DFT results

hybrid DFT (HSE06) gives CoFeS2 (space group P-4m2) (with the lattice vectors of MnCoS2) a calculated E_gap of 0.00 eV.
BEEF-vdW gives GaLaOSSe (space group P21/m) a ΔE_mix vs. Pbcm LaGaOS2 and Pbcm LaGaOSe2 of 8.121 meV/atom.
DFT (PBEsol) gives TiAu3 (space group Pm-3m) a lowest zone-centre optic mode frequency (negative when imaginary) of 59.07 cm-1.
rev-vdW-DF2 gives Hf3S3Se2Te (space group P3m1) an atomic volume of 24.4 Å^3/atom.
DFT (PBEsol) predicts that ordered K1.5Na0.5O (space group P-4m2) (remark: doubtful: two programs disagree under PBEsol) has a directionally averaged hole effective mass (harmonic mean) of 3.973 mₑ.
DFT (PBEsol) gives HfIr (space group Cmmm) an atomic volume of 17.0 Å^3/atom.
BLYP gives AlTa (space group P4/nmm) an atomic volume of 18.1 Å^3/atom.
HISS+SOC predicts that BaCa3Mg6Sr2 (space group C2/m) has a calculated E_gap of 0.00 eV.
DD-RSH-CAM predicts that bismuth selenide chloride (space group P63mc) (with the lattice vectors of BiSeBr) has a calculated minimum vertical band gap of 2.489 eV.
DFT (PBEsol) predicts that Al2B6Zn (space group P6/mmm) (with the lattice vectors of MgAl2B6) has a calculated E_gap of 0.00 eV.
hybrid DFT (HSE06) gives Ba3O9SrTa2 (space group P-3m1) a calculated E_gap of 5.05 eV.
PET-OMat-S (machine-learned potential) gives Sr3CaAg6In2 (space group Pm) a formation enthalpy of -0.34 eV per atom.
r2SCAN+SOC predicts that Fe2CrCSn (space group P4/mmm) has a net magnetic moment μ of 1.31 μB/atom.
DFT (PBEsol) predicts that TaPt2 (space group Cmcm) (+0.75% uniaxial strain along [100]) has an atomic volume of 15.9 Å^3/atom. Experimentally, unstrained TaPt2 (Cmcm) has a volume of 15.90 Å³/atom (diffraction).
hybrid DFT (HSE06) gives NiRu5 (space group P-6m2) (uniaxially strained by +3.6% along [1-100]) an atomic volume of 13.1 Å^3/atom.
SOGGA11 predicts that chromium diarsenide (space group P63/mmc) has a compression modulus of 110 GPa.
DFT (r2SCAN) gives W2Nb (space group Cmmm) (on the lattice of W2Re) a density of states N(E) averaged over approximately E_F ± 0.2 eV of 0.403 states/eV per atom.
DFT (PBEsol) gives H4MgNa2 (space group I4/mmm) an elastic constant C33 of 59.85 GPa, an elastic constant C44 of 26.29 GPa, a polycrystalline Poisson's ratio ν (Hill average) of 0.198, a longitudinal acoustic velocity (polycrystalline average) of 6.648 km/s, a v_t (polycrystal) of 4.079 km/s and a θ_D^el of 581.6 K.
optB86b-vdW predicts that strontium zincate (space group P3121) has an atomic volume of 15.3 Å^3/atom. As measured, SrZnO2 (Pnma) has a volume of 13.90 Å³/atom (diffraction).
DFT (PBEsol) gives Cu3Si2 (space group R-3m) (+2.25% shear strain between [0001] and [1-100]) a lowest zone-centre optic mode frequency (negative when imaginary) of 84.91 cm-1.
hybrid DFT (HSE06) gives AgScTe2 (space group P3m1) a calculated minimum vertical band gap of 1.861 eV.
DFT (PBEsol) predicts that AsAuBa2 (space group R-3m) (remark: doubtful) has a directionally averaged hole effective mass (harmonic mean) of 0.694 mₑ.
DFT (PBEsol) gives CsLi2RbSe4Zr (space group P2) a formation enthalpy of -1.30 eV per atom.
WC gives Cd2MgSe3 (space group Cmc21) ((001) in-plane biaxial strain of +2%) (remark: without LO-TO splitting) a highest-frequency Γ mode without LO–TO splitting of 273 cm-1.